Calculated properties

Pb3Bi(PO4)3 [#9] was studied in GGA-PBE, where its volume equals 15.6 Å³/atom. GdIn3 [#221] was studied in PET-OMATPES (a learned potential that was trained on r2SCAN), at its own relaxed structure and not DFT's, where its volume equals 25.0 Å³/atom. Within MS2, tetragonal AgInS2 is found to have a volume of 24.6 Å³/atom. Measurements on AgInS2 (I-42d) find a volume of 24.16 Å³/atom (diffraction). LaFe4Sb12 [Im-3] was studied in r2SCAN+D4, where its volume equals 22.4 Å³/atom. Within PET-OMATPES (a learned potential that was trained on r2SCAN), at its own relaxed structure and not DFT's, YAg [Pm-3m] is found to have a volume of 23.8 Å³/atom. In the lab, it shows a volume of 23.52 Å³/atom (diffraction). Within HSE06+D3, Bi3(TeO6)(BO3) [#173] is found to have a volume of 13.6 Å³/atom. Experiment gives it a volume of 13.97 Å³/atom (293 K, diffraction). Ta5Ge3 [#140] was studied in BLYP, where its volume equals 17.5 Å³/atom. β-SrCN2 was studied in MS2, where its volume equals 17.2 Å³/atom. As measured, it has a volume of 17.12 Å³/atom (293 K, diffraction). MnPSe3 [#148] was studied in RPBE (remark: it relaxed far from the starting structure), where its volume equals 31.7 Å³/atom. Within r²SCAN, Li2GeO3 [#36] is found to have a volume of 10.6 Å³/atom. Experiment gives it a volume of 10.66 Å³/atom (diffraction). Within OFR2, B33 HfPt [Cmcm] is found to have a volume of 18.3 Å³/atom. As measured, HfPt (Pm-3m) has a volume of 16.85 Å³/atom (diffraction). monazite EuPO4 was studied in HSE06+D3, where its volume equals 11.5 Å³/atom. Experiment gives EuPO4 (P21/c) a volume of 11.57 Å³/atom (diffraction). RbFeMo2O8 [P-3m1] was studied in r2SCAN0, where its volume equals 17.3 Å³/atom. ε-FeSi [#198] was studied in optB88-vdW, where its volume equals 11.1 Å³/atom. Cs2CdSn3Se8 [#19] was studied in optB88-vdW, where its volume equals 34.0 Å³/atom. In experiments on it, the volume is 33.44 Å³/atom (293 K, diffraction). Ca2MgSi2O7 [#113] was studied in HSEsol, where its volume equals 12.5 Å³/atom. As measured, Ca2MgSi2O7 (P-421m) has a volume of 12.93 Å³/atom (diffraction). Within GGA-PBE, MgCu2-type CeAl2 is found to have a volume of 21.0 Å³/atom. Experiment gives CeAl2 (Fd-3m) a volume of 21.74 Å³/atom (diffraction). defect chalcopyrite ZnGa2S4 was studied in GGA-PBEsol, where its volume equals 20.4 Å³/atom. Within vdW-DF2, SrSn2Se4 [Fdd2] is found to have a volume of 34.0 Å³/atom. Experiment gives it a volume of 28.99 Å³/atom (293 K, diffraction). Within rev-vdW-DF2, orthorhombic CrAs is found to have a volume of 15.1 Å³/atom. Experimentally, it has a volume of 15.57 Å³/atom (diffraction). Within GGA-PBEsol, Sr5Nb4O15 [P-3c1] is found to have a volume of 13.1 Å³/atom. In experiments on it, the volume is 13.30 Å³/atom (293 K, diffraction). KBH4 [#137] was studied in MS2, where its volume equals 12.0 Å³/atom. In experiments on it, the volume is 12.01 Å³/atom (diffraction). Within vdW-DF-cx, Ir3Ge7-type Mo3Sb7 is found to have a volume of 21.9 Å³/atom. chalcopyrite AgAlTe2 was studied in HSE06+D3, where its volume equals 29.2 Å³/atom. In the lab, it shows a volume of 29.31 Å³/atom (diffraction). AuCu3-type UAl3 was studied in r2SCAN0, where its volume equals 19.7 Å³/atom. In the lab, UAl3 (Pm-3m) shows a volume of 19.23 Å³/atom (diffraction). Within vdW-DF2, Heusler Pd2TiSn [#225] is found to have a volume of 18.4 Å³/atom. Within r²SCAN, α-Al2O3 [#167] is found to have a volume of 8.5 Å³/atom. When Al2O3 (R-3c) is measured, the volume is 8.47 Å³/atom (diffraction). Within optB86b-vdW, orthorhombic CsPbBr3 (remark: it relaxed far from the starting structure) is found to have a volume of 39.3 Å³/atom. In experiments on it, the volume is 39.66 Å³/atom (293 K, diffraction). filled skutterudite CeOs4P12 was studied in r2SCAN, at 300 K with vibrations, where its volume equals 15.7 Å³/atom. GdNi [#63] was studied in vdW-DF2, where its volume equals 22.2 Å³/atom. In the lab, GdNi (Cmcm) shows a volume of 20.66 Å³/atom (diffraction). Within PBE+D3, scheelite-type SrWO4 is found to have a volume of 14.8 Å³/atom. Within r2SCAN+D3, α-MoO3 (remark: D3 may have made this false) is found to have a volume of 12.5 Å³/atom. As measured, it has a volume of 12.68 Å³/atom (293 K, diffraction).